DFT results

| compound | symmetry | case | theory | atomic volume [A^3/atom] | measured |
|---|---|---|---|---|---|
| cubic BaNbO3 | - | +0.5% (111) biaxial strain | SCAN+rVV10 | 13.7 | unstrained BaNbO3 (Pm-3m): volume 13.18 Å³/atom (diffraction) |
| ZrCo2Ge3 | I4/mmm, #139 | -3% (001) biaxial strain | PET-OMat-S (machine-learned potential) | 15.0 | - |
| TiGa2 | Cmmm | +1.2% uniaxial strain along [010] | CHGNet 0.3.0 (machine-learned potential) | 15.9 | - |
| CIN | Pmmn, #59 | under 1.5 GPa | optB88-vdW | 22.9 | - |
| Al6Se3S2 | R-3m, #166 | - | PET-OMat-S (machine-learned potential) | 21.2 | - |
| SnGe2C4Si | I-4, #82 | - | DFT-PBEsol | 12.4 | - |
| Zr2InB | R-3m, #166 | - | r2SCAN+rVV10 | 19.4 | - |
| MgYCu2 | Fm-3m, #225 | - | DFT-r2SCAN | 18.1 | - |